Calculated properties

With r2SCAN, we obtain for the (100) surface of Ag2GeO3 (Cmc21) a surface energy of 0.36 J/m2.

With r2SCAN+DMFT at 600 K with a fixed double counting, paramagnetic, we obtain for FeCo10B3 (Fm-3m) a band gap of the paramagnetic state from DMFT of 0.0 eV, a largest instantaneous local magnetic moment along one axis from DMFT of 2.69 Bohr magnetons and a maximum persistent local magnetic moment along one axis in the paramagnetic state (DMFT) of 2.36 Bohr magnetons.

With r2SCAN+DMFT at 600 K with a fixed double counting, we obtain for Fe5Al4 (I4/mmm) a magnetic-ion character at the poorer band edge in DMFT, set to 0 if gapless or if a wide band determines the gap of 0.00 % and a DMFT average long-lived local moment per Fe atom of 1.48 Bohr magnetons.

With r2SCAN+rVV10, we obtain for InC (Pcc2) a net spin moment of 0.00 Bohr magnetons per atom.

Calculations on the (01-12) surface of TeO3 (R-3c) with r2SCAN+rVV10 yield a surface energy of 1.58 J/m2.

Calculations on Sr2RhSe3F (Pc) with r2SCAN yield a heat of formation of -2.04 eV per atom.

With r2SCAN, we obtain for U3N5 (Cmcm) a heat of formation of -1.56 eV per atom.

Calculations on YTaF8 (P-1) with HSE06+D3 yield a V/N of 12.8 A^3/atom.

With r2SCAN, we obtain for Mg5Si (P4/nmm) a calculated bandgap energy of 0.00 eV.

With r2SCAN, we obtain for Ti6Fe7Zn5 (P-3m1) a maximum magnetic moment on an individual atom of 2.64 Bohr magnetons, a magnetic polarization J of 0.38 T and a magnitude of the spin polarisation of the Fermi-level density of states of 9 %.

With r2SCAN+U, we obtain for Y3NiO6 (P2/m) a V/N of 13.5 A^3/atom.

Calculations on FeB3 (P-6m2) with r2SCAN yield a V/N of 7.4 A^3/atom.

Calculations on Sr12Pb4Po3Te13 (Im-3m) with HSE06 with spin-orbit coupling yield a difference between the direct and fundamental band gaps (HSE06+SOC) of 0.34 eV and a SOC-induced band gap narrowing (HSE06) of 1.51 eV.

With r2SCAN+U, we obtain for LiMn2O3 (C2/m) a heat of formation of -2.09 eV per atom.

With r2SCAN, we obtain for NaLi4Sc6Cr3O6(CO3)10 (P1) a maximum magnetic moment on an individual atom of 2.31 Bohr magnetons, a magnetic polarization J of 0.00 T and a min(E_non-FM) − EFM of -168 meV per magnetic atom.

Calculations on the (010) surface of Fe3CrO8 (Cmmm) with r2SCAN yield an E_vac − EF of 6.55 eV.

With r2SCAN, we obtain for Ba3CS (I41/amd) (remark: the magnetic order is undecided) a maximum magnetic moment on an individual atom of 0.05 Bohr magnetons, a magnetic polarization J of 0.01 T and a magnitude of the spin polarisation of the Fermi-level density of states of 19 %.

With r2SCAN+U+rVV10, we obtain for CoCrF7 (I4/m) a net spin moment of 0.00 Bohr magnetons per atom.

Calculations on Ti5W3In2 (R-3m) with r2SCAN yield a net spin moment of 0.00 Bohr magnetons per atom.

With r2SCAN, we obtain for Mg3Ta2N4 (P63/mmc) a heat of formation of -1.08 eV per atom.

With r2SCAN, we obtain for CaMg3Nb5 (P4/nmm) a heat of formation of 0.02 eV per atom.

With r2SCAN+rVV10, we obtain for NiGa2Sb3 (P3m1) a V/N of 24.6 A^3/atom.

Calculations on the (112) surface of Mn3Co3Ga2 (Pmmm) with r2SCAN yield an E_vac − EF of 4.54 eV.

With r2SCAN, we obtain for LiMn7Se8 (Fm-3m) (remark: the magnetic order is undecided) a net spin moment of 0.00 Bohr magnetons per atom.

Calculations on Ba2NiAlN3 (Pca21) with r2SCAN yield a maximum magnetic moment on an individual atom of 1.04 Bohr magnetons, a magnetic polarization J of 0.00 T and a min(E_non-FM) − EFM of -38 meV per magnetic atom.

Calculations on SrYAlTiO6 (Pc) with r2SCAN yield a calculated density of 5.24 g/cm³, an energy above the convex hull of competing phases of 46 meV/atom and an atomisation energy per atom of 6.62 eV per atom.

With r2SCAN+U, we obtain for CuCrTiO4 (P2/m) a heat of formation of -2.30 eV per atom.

Calculations on the (001) surface of Mo16Co13Si19 (Amm2) (no spin) with r2SCAN yield a surface energy of 2.49 J/m2.

With r2SCAN, we obtain for the (112) surface of B2S (I41/amd) a surface energy of 1.66 J/m2.

Calculations on Au3SbSe4 (C2/c) (no spin) with r2SCAN+rVV10 yield a calculated density of 8.76 g/cm³ and an atomisation energy per atom of 3.25 eV per atom.

Calculations on LaThFe4Ge3Si (Amm2) with r2SCAN yield a V/N of 17.7 A^3/atom.

Experiment gives CuFeO2 (delafossite, rhombohedral, R-3m) a saturation moment per atom of 1.25 μB (powder, in a saturating field, 8 K, pulsed-field magnetization). Experiment gives CuFeO2 (R-3m) an ordered moment of 4.4 μB (for Fe, by neutron diffraction). Calculations on CuFeO2 (I-4m2) with r2SCAN+U yield a maximum magnetic moment on an individual atom of 3.71 Bohr magnetons, a magnetic polarization J of 0.00 T and a min(E_non-FM) − EFM of -235.7 meV per magnetic atom.